TPSS predicts that B3 AlP has a volume of 21 Å³ per atom.
MACE-MPA-0 (machine-learned potential) predicts that ZrN in P6_3/mmc has a volume of 12 Å³ per atom. In experiments on ZrN (Fm-3m), the volume is 11.99 Å³/atom (diffraction).
PET-MAD-S 1.6 (machine-learned potential) gives BaAg4La in F-43m a lowest optical phonon at the zone centre (negative if imaginary) of 71.00 cm⁻¹.
PBE+D3(BJ) predicts that LiAlBr4 in Cmmm has a volume of 25 Å³ per atom.
PBE gives B-Nb2O5 a volume of 12 Å³ per atom. When Nb2O5 (C2/c) is measured, the volume is 11.91 Å³/atom (diffraction).
PBE gives BaK3 in Fm-3m a density of 1.509 g/cm³, a mean distance to the nearest neighbour of 4.498 Å, a lattice constant a of 10.39 Å and a mean distance from the Ba site to its 8 nearest neighbours of 4.498 Å.
PBE+D3(BJ) gives IrRu3 in Pm-3m a density of states within about 0.2 eV of the Fermi level of 0.929 states/eV per atom and a mean Fermi velocity of 6.612 10⁵ m/s.
EAM (force field) gives TaMoCuAl5 in P4/mmm a lowest optical phonon at the zone centre (negative if imaginary) of 74.08 cm⁻¹.
PBE gives SnSi2O6 in C222 a volume of 16 Å³ per atom.
PBE gives In2GaAlAs4 in Pm (+3% (100) biaxial strain) a lattice constant a of 6.844 Å, a lattice constant b of 4.334 Å, a lattice constant c of 7.491 Å, a density of 4.678 g/cm³, a mean distance to the nearest neighbour of 2.565 Å and a shortest distance from Al to its first shell of neighbours of 2.491 Å.
PBEsol gives W5Ge4Si6 in Cm (+2% biaxial strain in the (001) plane) a longest distance from Ge to its first shell of neighbours of 2.777 Å and a strain normal to the (001) plane of -0.776 %.
LDA gives CuAl in Fd-3m a lowest optical phonon at the zone centre (negative if imaginary) of 136.7 cm⁻¹.
SevenNet-0 (machine-learned potential) predicts that Ni4MnCu3 in I4/mmm has a volume of 12 Å³ per atom.
GLLB-SC predicts that In2GaAlP4 in P-4m2 (+1% (001) biaxial strain) has an electron effective mass of 0.15 electron masses.
PBE gives wurtzite GaSb in P63mc a lattice constant a of 4.377 Å, a lattice constant c of 7.215 Å, a density of 5.313 g/cm³ and a mean distance to the nearest neighbour of 2.686 Å. Experimentally, GaSb (zincblende, F-43m) has a density of 5.613 g/cm³.
PBEsol gives cotunnite (PbCl2) in Pnma (+0.8% axial strain in the [100] direction) a lattice constant a of 7.606 Å, a lattice constant b of 4.470 Å, a lattice constant c of 9.067 Å, a density of 5.992 g/cm³, a mean distance to the nearest neighbour of 2.846 Å and a shortest distance from Cl to its first shell of neighbours of 2.828 Å. In the lab, PbCl2 (Pnma) shows a = 7.605 Å (compiled crystal data, on the paper's own axes). In the lab, unstrained PbCl2 (cotunnite, Pnma) shows a density of 5.91 g/cm³.
GW (G0W0@PBE) gives YNbO4 in Cmmm (P = 4.5 GPa) a calculated smallest direct gap of 3.820 eV. As measured, YNbO4 (C2/c) at ambient pressure has an optical gap of 4.3 eV (luminescence excitation spectrum).
PBE predicts that Al3P2As in P3m1 (+0.75% axial strain in the [1-100] direction) has an energy relative to the unstrained cell of 0.446 meV/atom and a uniaxial stress, positive in tension of 0.881 GPa.
PBE gives Ag3PO4 in C2/c (on the lattice of Ag3VO4) a mean distance to the nearest neighbour of 1.820 Å and a mean distance from the P site to its 4 nearest neighbours of 1.571 Å.
PBE+D3(BJ) predicts that WMoTe4 in Pm (biaxially strained by -3% in the (001) plane, cell otherwise fixed) (remark: doubtful) has an energy relative to the unstrained cell of 28.36 meV/atom.
LDA predicts that YScInN3 in P3m1 (-2% axial strain in the [0001] direction) has an electron effective mass of 0.48 electron masses.
WC gives CsMnF3 in Pm-3m (using the RbMnF3 cell parameters) a largest spin moment on one atom of 4.296 μB. When unstrained CsMnF3 (Pm-3m) is measured, the ordered moment is 4.77 μB (for Mn, 10 K, neutron powder diffraction).
rVV10 gives SnCdTiTe4 in R3m a density of states within about 0.2 eV of the Fermi level of 0.503 states/eV per atom, a spin polarisation near the Fermi level of 58.36 % and a largest spin moment on one atom of 0.413 μB.
PET-MAD-S 1.6 (machine-learned potential) gives Sr2ZrHfO6 in Amm2 (P = 2 GPa) a volume of 14 Å³ per atom.